Au3Ni3Sn2 (space group R-3m), -0.75% biaxial strain in the (11-20) plane
functional: GGA-PBEsol
cell parameter along the c axis: 23.44 Å
volumetric mass density: 13.22 g cm⁻³
mean NN distance: 2.576 Å
shortest center-to-vertex distance in the Sn coordination polyhedron: 2.490 Å
longest Sn bond length in the first coordination shell: 2.874 Å
(11-20) out-of-plane strain: 1.073 %

Ag4CuAl5 (space group P-6m2)
functional: PET-OMat-S (machine-learned potential)
average volume per atom: 16.2 Å3/atom

GePt4Si3 (space group Pm)
functional: GGA-PBE
DOS within ~0.2 eV of EF: 0.229 states/eV per atom

CsGeCl3 (space group R3m)
functional: GGA-PBEsol
softest optical mode frequency at q = 0 (negative if unstable): 45.39 cm-1

Ba2CaMoO6 (space group Fm-3m), -3% biaxial strain in the (001) plane
functional: SCAN
average volume per atom: 14.1 Å3/atom
experiment: unstrained Ba2CaMoO6 (Fm-3m): volume = 14.71 Å³/atom (diffraction)

2H delafossite copper indium oxide
functional: GW (G₀W₀@PBEsol)
calculated E_gap: 1.28 eV

AgBiGe2P4 (space group I-4), +1% biaxial strain in the (001) plane
functional: GGA-PBE
(001) out-of-plane strain: -1.695 %

Pb4SeSTe2 (space group P4/mmm), +3% shear strain between [001] and [110]
functional: r2SCAN meta-GGA
energy relative to the unstrained structure: 1.500 meV atom⁻¹
σ_shear: 0.504 GPa

MgO6Zn5 (space group Cm)
functional: GGA-PBE
average volume per atom: 12.3 Å3/atom

CoIrTi (space group Imma)
functional: SevenNet-l3i5 (machine-learned potential)
B0: 203 GPa

Cu2H (space group C2/m), on the lattice of V2H
functional: GGA-PBE
mean NN distance: 1.827 Å
mean radius of the first coordination shell around the copper site: 1.827 Å

O4SiSn (space group P2_1), -0.75% uniaxial strain along [001]
functional: MACE-MPA-0 (machine-learned potential)
energy relative to the unstrained structure: 0.126 meV atom⁻¹
σ_uniaxial (tensile > 0): -0.274 GPa

AlAsGaSb (space group R3m), +2% biaxial strain in the (0001) plane
functional: PET-MAD-S 1.6+D3(BJ) (machine-learned potential)
energy relative to the unstrained structure: 8.166 meV atom⁻¹
direction-averaged in-plane stress σip (positive for tension): 2.519 GPa

Al3RhRu5Ti3 (space group P4mm)
functional: GGA-PBE
cell parameter a: 3.059 Å
cell parameter along the c axis: 18.12 Å
volumetric mass density: 8.157 g cm⁻³
mean NN distance: 2.609 Å
shortest center-to-vertex distance in the Ti coordination polyhedron: 2.585 Å
longest Ti bond length in the first coordination shell: 3.125 Å

As4CZr4 (space group I4/mmm), -3.6% biaxial strain in the (001) plane
functional: GGA-PBEsol
softest optical mode frequency at q = 0 (negative if unstable): -87.63 cm-1

C3GeSi2 (space group P3m1)
functional: GGA-PBE
calculated E_gap: 1.92 eV

MoSn2S3Se3 (space group P3m1)
functional: rev-vdW-DF2
average volume per atom: 22.6 Å3/atom

Hf2KO6Ru (space group C2/m)
functional: r2SCAN meta-GGA
largest atomic spin magnetic moment: 0.636 μ_B

Ge11Sn (space group P3m1)
functional: PET-OMAD-S (machine-learned potential)
remark: without LO-TO splitting
ω_max(Γ): 275 cm-1

Al3NO3 (space group R-3m)
functional: GGA-PBE
average volume per atom: 9.4 Å3/atom

Ga4Al2P3As3 (space group P3m1), +0.5% uniaxial strain along [11-20]
functional: GFN1-xTB (tight binding)
average volume per atom: 22.7 Å3/atom

AlAsIn3P3 (space group P3m1), -0.75% uniaxial strain along [0001]
functional: r2SCAN meta-GGA
CBM effective mass: 0.11 m₀

NiPt5Si3 (space group Amm2)
functional: rSCAN
remark: doubtful: it includes the strain energy of another functional's geometry
heat of formation: -0.61 eV/atom

In3NP2 (space group Cmc2_1)
functional: GGA-PBEsol
heat of formation: -0.09 eV/atom

As2In3P (space group I-4m2), +1.5% biaxial strain in the (001) plane
functional: r2SCAN meta-GGA
calculated E_gap: 0.26 eV
experiment: unstrained As2In3P (alloy, F-43m): band gap = 0.7 eV (0 K, transmission edge and photoluminescence)

Ge2TaV (space group R-3m)
functional: GGA-PBEsol
remark: not the ground state
DOS within ~0.2 eV of EF: 1.046 states/eV per atom
avg. Fermi velocity vF: 2.373 10⁵ m/s
spin polarization around the Fermi energy: 32.90 %
largest atomic spin magnetic moment: 0.846 μ_B

MnS3Sb (space group R-3), -0.8% biaxial strain in the (0001) plane
functional: vdW-DF-C09
remark: doubtful: the gap is so narrow that the bands may be inverted
CBM effective mass: 0.80 m₀

Ca2O6TiZr (space group Amm2), on the lattice of Pb2ZrTiO6
functional: GGA-PBE
softest optical mode frequency at q = 0 (negative if unstable): -73.79 cm-1
orientationally averaged electronic relative permittivity εr,∞: 4.405
directionally averaged long-wavelength refractive index: 2.099

GeO6Ti2 (space group C2)
functional: RPBE
heat of formation: -2.44 eV/atom

InLaSeTe (space group R3m)
functional: revTPSS
CBM effective mass: 0.66 m₀

Mn2Se4Zn (space group Fd-3m), +0.5% uniaxial strain along [001]
functional: GGA-PBE
magnetic moment per atom: 1.09 μB per atom

GaMn6Sn (space group P-6m2), spins ferromagnetic
functional: vdW-DF
DOS within ~0.2 eV of EF: 1.345 states/eV per atom
spin polarization around the Fermi energy: 39.73 %
largest atomic spin magnetic moment: 1.587 μ_B